compound, space group, system, experimental value, method, remark, result
monoclinic Rb3CuO2, "P21/c, #14", -, -, LDA, -, computed widest DOS gap near the Fermi level EF 1.670 eV; computed HOMO-LUMO gap 1.670 eV
hexagonal K3P (0001) surface, "P63/mmc, #194", t_film = 15.2 Å, -, PBE0@PBE, -, computed bandgap energy 1.4 eV
high-temperature tetragonal NbPO5, -, -, -, PW91, -, electron band mass 1.63 m_0
Ga2PSb, -, "(11-20) film, about 8 Å thick", -, PBE, -, lattice parameter a 6.836 angstrom; lattice constant b 7.156 angstrom; mean nearest-neighbor separation 2.435 angstrom; out-of-plane distance between the outermost atoms 7.254 angstrom
hcp Cu, -, -, -, PBE, -, density of states within about 0.2 eV of the Fermi energy 0.332 states/eV per atom; mean magnitude of the group velocity on the Fermi surface 9.613 10⁵ m/s
ilmenite CdTiO3, -, -, "formation enthalpy -1231 kJ/mol (298 K, Barin's thermochemical tables)", PBEsol, -, formation energy per atom -2.4 eV atom⁻¹
hexagonal ZnAg3, "P63/mmc, #194", "neutral antisite Ag on the Zn sublattice (Ag(Zn)), 24-site supercell", -, r²SCAN, doubtful, density of states within about 0.4 eV of the Fermi energy 0.249 states/eV per atom
orthorhombic Na12Au2CuAgO8, "Amm2, #38", -, -, r²SCAN, -, electron band mass 1.27 m_0
ZrSi3O8, C2, -, -, PBEsol, -, computed widest DOS gap near the Fermi level EF 5.273 eV; computed HOMO-LUMO gap 5.273 eV
Mg4AsCl5, P-62m, -, -, LDA, -, formation energy per atom -1.6 eV atom⁻¹
Hf2Zr2N3, R3m, -, -, PET-MAD-S 1.6 (machine-learned potential), -, elastic stiffness constant C11 301.6 GPa; elastic stiffness constant C12 105.8 GPa; elastic stiffness constant C13 99.76 GPa; elastic stiffness constant C33 350.1 GPa; elastic stiffness constant C44 -4.52 GPa
tetragonal HfTa2C3 (110) surface, "I4/mmm, #139", t_film = 9.0 Å, -, PBE, -, work function φ 3.4 eV
hexagonal BN, "P-6m2, #187", "two-dimensional (2D) nanosheet, thickness 1 layer", -, SCAN, doubtful: it includes the strain energy of another functional's geometry, formation energy per atom -1.4 eV atom⁻¹
orthorhombic ordered GaAs0.25Sb0.75, "Amm2, #38", "neutral antisite As on the Sb sublattice (As(Sb)) (site 2 of 2), pure-element reservoirs, 32-atom supercell", -, PBE, -, energy of formation -0.3 eV
GeBi2Te4, -, "substitutional Cd impurity at the Bi site (Cd(Bi)) (site 2 of 2) in a sheet, sublattice concentration 1/8", -, PBEsol, doubtful, net μ_spin per cell 0.277 μ_B; largest atomic spin magnetic moment 0.020 μ_B
Au, -, "film, in (111) orientation,, ~12 Å thick, outermost Au replaced by Fe", -, AM05, -, density of states within about 0.2 eV of the Fermi energy 1.038 states/eV per atom; spin polarization near EF -69.26 %; largest atomic spin magnetic moment 3.054 μ_B